Simulation summary

| Compound | Space group | Case | Method | Remark | Result | expt. |
|---|---|---|---|---|---|---|
| CaCd$_2$ZnSe$_4$ | R3m, no. 160 | - | HSE06 hybrid DFT | without LO-TO splitting | highest Γ-point phonon frequency 255 1/cm | - |
| WC-type NbN | P$\bar{6}$m2, no. 187 | - | GGA-PBEsol | doubtful | electron-phonon resistivity at 300 K 31 micro-ohm cm | NbN (phase not stated): resistivity 60 μΩ cm (293 K) |
| AuAlS$_2$ | C2/c, no. 15 | +1.5% (001) biaxial strain, out-of-plane dimension fixed | r2SCAN meta-GGA | - | strain energy per atom 6.037 meV per atom; average in-plane stress (σ$_{xx}$ + σ$_{yy}$)/2 (tensile > 0) 3.261 GPa | - |
| WB$_2$ | R$\bar{3}$m, no. 166 | - | HSE06 hybrid DFT | without LO-TO splitting | highest Γ-point phonon frequency 929 1/cm | - |
| K$_4$Pb$_2$BiSb$_3$ | Cm, no. 8 | - | optB86b-vdW | doubtful: it includes the strain energy of another functional's geometry | E$_{mix}$ (ref. K$_2$PbSb$_2$ and K$_2$PbBi$_2$, both Ibam) 0.471 meV per atom | - |
| YNi$_2$In | P6$_3$/mmc, no. 194 | - | WC | - | density of states N(E) averaged over approximately E$_F$ ± 0.2 eV 0.694 states/eV per atom | - |
| β-SrCN2 | R-3m | +5.4% shear strain between [11-20] and [0001] | BEEF-vdW | - | computed E$_g$ 3.3 eV | - |
| cubic CaNbO$_3$ | - | - | HSE06 hybrid DFT | - | volume per atom 13 A^3/atom | - |
| Nb$_2$Mo$_2$SSe$_7$ | P3m1, no. 156 | - | r2SCAN meta-GGA | - | density of states N(E) averaged over approximately E$_F$ ± 0.4 eV 0.381 states/eV per atom | - |
| Sr3SiO | Imma | - | revPBE0 | - | volume per atom 26 A^3/atom | Sr3SiO (Pnma): volume 25.54 Å³/atom (diffraction) |
| Ga$_2$BiSbSe$_4$Te$_2$ | Cm, no. 8 | same cell size and shape as In$_2$BiSbSe$_4$Te$_2$ | GW (G₀W₀@r²SCAN) | doubtful: the gap is so narrow that the bands may be crossed or inverted | computed lowest direct bandgap 0.253 eV | - |
| Cr3Si-type Nb$_3$Rh | - | -2% isotropic strain within the (111) plane | r2SCAN meta-GGA | - | lowest ω$_{opt}$(Γ) (< 0 if imaginary) 108.0 1/cm | - |
| Cu$_2$BiAlOSe$_3$ | P1, no. 1 | - | GGA-PBEsol | doubtful: it relaxed to a cell whose proportions differ from the given one's by over 8% | computed lowest direct bandgap 0.666 eV | - |
| NbCr7 | I4/mmm | - | DFT-LDA | - | computed E$_g$ 0.0 eV | - |
| Bi$_3$SbS$_4$F$_4$ | Pm, no. 6 | - | DFT-LDA | - | formation energy from the elements -1.3 eV atom⁻¹ | - |
| Ta$_2$CN | P3m1, no. 156 | -1% isotropic strain within the (0001) plane | GGA-PBEsol | - | density of states N(E) averaged over approximately E$_F$ ± 0.2 eV 0.583 states/eV per atom; Fermi velocity averaged over the Fermi surface 3.564 10⁵ m/s; strain energy per atom 2.213 meV per atom; average in-plane stress (σ$_{xx}$ + σ$_{yy}$)/2 (tensile > 0) -2.671 GPa | - |
| ScAgS$_2$ | P3m1, no. 156 | - | HSE06 hybrid DFT | - | volume per atom 21 A^3/atom | - |
| ScIn3BN5 | R3m | - | GGA-PBEsol | - | lowest ω$_{opt}$(Γ) (< 0 if imaginary) -305.1 1/cm | - |
| Sn3SeS2 | C2/m | - | GGA-PBEsol | - | maximum phonon frequency at Γ (simulation cell) 196.7 1/cm | - |
| Au$_8$SeF$_6$ | R$\bar{3}$, no. 148 | - | r2SCAN meta-GGA | without LO-TO splitting | highest Γ-point phonon frequency 290 1/cm | - |
| SiO2 | P21 | - | HISS | - | computed E$_g$ 8.4 eV | SiO2 (quartz, P3121): band gap 9.0 eV (approximate) |
| Y5Ge2O12 | C2/m | - | MACE-MPA-0 (machine-learned potential) | - | shear modulus (VRH average) 60.73 GPa; Hill Young's modulus E$_H$ 160.3 GPa; Poisson's ratio (Hill) 0.320; polycrystalline longitudinal elastic wave velocity v$_l$ 6.675 km/s; polycrystalline shear wave velocity 3.438 km/s; elastic-constant Debye temperature T$_D$ 483.8 K | - |
| ZrNi$_2$Si$_2$ | I4/mmm, no. 139 | -1.5% isotropic strain within the (110) plane | r2SCAN meta-GGA | - | computed E$_g$ 0.0 eV | - |
| Ag2GaBTe4 | I-4 | - | PET-OMAD-S+D3(BJ) (machine-learned potential) | - | compression modulus 61 GPa | - |